Simulation summary

crystal	space group	case	method	remark	result	lab value
body-centered cubic tantalum	-	P = 2 GPa	r2SCAN meta-GGA	-	bulk modulus B 211 GPa	Ta (Im-3m) at ambient pressure: bulk modulus 200 GPa (300 K)
SnInCuAu2	No. 156	(11-20) plane strained biaxially by -3%	r2SCAN meta-GGA	-	lattice parameter a 4.489 Å; cell parameter along the c axis 5.418 Å; density 11.72 g/cm³; mean nearest-neighbour distance 2.683 Å; shortest In–neighbor distance in the first coordination shell 2.703 Å; first-shell In bond distance (max.) 3.344 Å	-
PbHgMn4	No. 187	(10-10) plane strained biaxially by -2.4%	GGA-PBEsol	-	magnetic moment per atom 0.06 Bohr magnetons per atom	-
Sc2In3BN6	Cm	-	revPBE	doubtful: it includes the strain energy of another functional's geometry	formation energy from the elements -0.33 eV per atom	-
Zr6NbN7	R-3m	-0.5% biaxial strain in the (0001) plane	GGA-PBEsol	-	volume per atom 11.5 Å^3/atom	-
MgCoTe2	P-4m2	-	MACE-MPA-0 (machine-learned potential)	not the ground state	volume per atom 29.7 Å^3/atom	-
TiO2-II	Pbcn	-	r²SCANh	-	theoretical energy band gap 3.83 eV	TiO2 (Pbcn): band gap 3.18 eV (powder, nanostructure, valence-loss EELS and UV-VIS diffuse reflectance)
Nb2CN	No. 65	-	GGA-PBEsol	-	first-shell Nb bond distance (max.) 2.272 Å	-
Co6FeMn	No. 123	-	MACE-MPA-0 (machine-learned potential)	without LO-TO splitting	highest phonon wavenumber at q = 0 (without LO–TO splitting) 217 1/cm	-
Mo4SSe7	Pm	+2% uniaxial strain along [100]	rVV10	-	reciprocal of the direction-averaged inverse hole effective mass 0.909 m₀; E_strain 3.833 meV atom⁻¹; σ (uniaxial, tension positive) 2.890 GPa	-
cubic K3Bi	Fm-3m	-	revPBE+D3(BJ)	-	volume per atom 38.9 Å^3/atom	K3Bi (P63/mmc): volume 45.17 Å³/atom (diffraction)
Li2TiTa	Pmm2	-	SevenNet-l3i5 (machine-learned potential)	-	minimum optical phonon frequency ω_min at the Γ point (imaginary modes negative) 60.09 1/cm	-
PbSiBi2	No. 160	-	GGA-PBE	-	DOS within ~0.2 eV of E_F 0.473 states/eV per atom; mean magnitude of the group velocity on the Fermi surface 6.610 10⁵ m/s	-
ordered Sn0.5Ge0.5S0.5Se0.5	No. 26	ε_[001] = +1%, uniaxial	rev-vdW-DF2	-	first-shell Sn bond distance (max.) 2.855 Å; average strain perpendicular to the loading direction -0.178 %	-
Ti2SnBaO6	No. 25	-	MACE-MPA-0 (machine-learned potential)	doubtful: it relaxed to a cell whose proportions differ from the given one's by over 8%; without LO-TO splitting	highest phonon wavenumber at q = 0 (without LO–TO splitting) 809 1/cm	-
ordered GaSe0.25S0.75	No. 156	(0001) plane strained biaxially by +3.6%	PET-OMAD-S+D3(BJ) (machine-learned potential)	-	E_strain 21.33 meV atom⁻¹; mean biaxial stress (tension positive) 4.215 GPa	-